Simulation summary

Q: What does r²SCAN+rVV10 give for the (0001) facet of potassium indium antimonide KInSb (P6₃/mmc)?
A: The work function is 1.81 eV.

Q: What does DFT (r2SCAN) give for Nb₃B₃C(111) surface (Cmcm)?
A: The work function is 4.06 eV.

Q: What does HSE06+D3 give for the tin molybdenum oxide SnMoO₂ (C2/m)?
A: The net moment is 0.00 μB per atom.

Task: estimate the DFT (r2SCAN) result for the (111̄) facet of Mn₈FeNi₉Al₁₈ intermetallic (C2/m).
Answer: surface energy 1.64 J/m²

Q: What does DFT (r2SCAN) give for Ga₄SiC₄ (P6₃mc)?
A: The energy of formation is 0.36 eV per atom.

Task: estimate the r²SCAN+rVV10 result for LiGeSbTe₃ (P3m1).
Answer: energy of formation -0.34 eV per atom

Task: estimate the DFT (r2SCAN) result for Pd₁₄Ru₂OTe₁₆ (Amm2) (NM calculation).
Answer: volume 21.3 Å³ per atom

Task: estimate the band alignment in G0W0 (on r²SCAN's bands) result for the (103) facet of magnesium arsenide MgAs₄ (P4₁2₁2) (remark: about 0.5 eV less on a face of like energy).
Answer: ionisation energy by G0W0 5.81 eV and electron affinity by G0W0 at the most stable face 4.23 eV

Task: estimate the DFT (r2SCAN) result for the tantalum sulfide Ta₆S (P1̄).
Answer: density 15.17 g/cm³, energy above competing phases -1 meV/atom, cohesive energy 7.56 eV/atom and states at Fermi level 0.50 per eV per atom
In the lab, Ta6S (phase not stated) shows a density of 15.21 g/cm³ (x-ray).

Q: What does DFT (r2SCAN) give for the strontium nickel germanide Sr₂Ni₉Ge (Cmmm) (remark: the magnetic order is undecided)?
A: The largest atomic moment is 0.62 μB, the magnetisation is 0.20 T, the size of the spin polarisation at Fermi level is 48 % and the lead of parallel spins over the best other order is 2 meV per magnetic atom.

Task: estimate the the study of a defect in HSE06 (with r²SCAN's lattice and size correction) result for interstitial C in LiNbO2 (P63/mmc).
Answer: defect's acceptor level by HSE06, above the valence-band top 0.51 eV and defect's deepest level by HSE06, from the nearer band edge 0.95 eV

Q: What does DFT (PBEsol) give for the calcium palladium germanide Ca₃Pd₄Ge₄ (Immm)?
A: The bulk modulus is 99 GPa.

Task: estimate the DFT (r2SCAN) result for the scandium hafnium nitride Sc₅Hf₃N₈ (R3̄m).
Answer: energy of formation -2.15 eV per atom

Q: What does hybrid DFT (HSE06) give for Cu₂Ga₂Te₃Se (C2)?
A: The computed band gap is 1.28 eV.

Task: estimate the r²SCAN+U result for the (101̄1) facet of barium strontium vanadium oxide BaSr₂V₂O₈ (R3̄m).
Answer: surface energy 0.75 J/m²

Task: estimate the hybrid DFT (HSE06) result for the calcium vanadium oxide Ca₂V₂O₇ (P2₁/c).
Answer: computed band gap 5.01 eV
As measured, Ca2V2O7 (P-1) has a band gap of 2.67 eV (powder, UV-visible absorption edge).

Q: What does r²SCAN, from the Fermi surface give for the cobalt carbide Co₃C (Pnma)?
A: The mean plasma frequency is 3.31 eV.

Task: estimate the DFT (r2SCAN) result for YZrIn₆ intermetallic (P4/mmm).
Answer: energy of formation -0.41 eV per atom

Task: estimate the DFT (r2SCAN) result for Nb4W3 (R-3m).
Answer: net moment 0.00 μB per atom

Q: What does DFT (r2SCAN) give for the potassium niobium sulfide KNbS₂ (P6₃/mmc)?
A: The shear modulus is 49 GPa and the Young's modulus is 122 GPa.

Q: What does r²SCAN+rVV10 give for the magnesium cadmium zinc selenide Mg₂CdZnSe₄ (I4̄2m)?
A: The binding energy of a hydrogen-like donor is 39.1 meV, the orbital radius of a hydrogen-like donor is 23.0 Å and the static permittivity that screens a point charge is 8.0.

Task: estimate the DFT (r2SCAN) result for the erbium copper germanide Er₂CuGe₆ (Amm2).
Answer: energy of formation -0.42 eV per atom

Task: estimate the DFT (r2SCAN) result for the (001) facet of KSrBi₂ intermetallic (C2/m).
Answer: work function 2.51 eV

Q: What does the study of a defect (r²SCAN, along one configuration coordinate) give for Cu_Si in alpha-quartz SiO₂ (P3₂21)?
A: The width of the defect's emission band at half its height, at 300 K is 0.70 eV and the defect's Huang-Rhys factor is 9.0.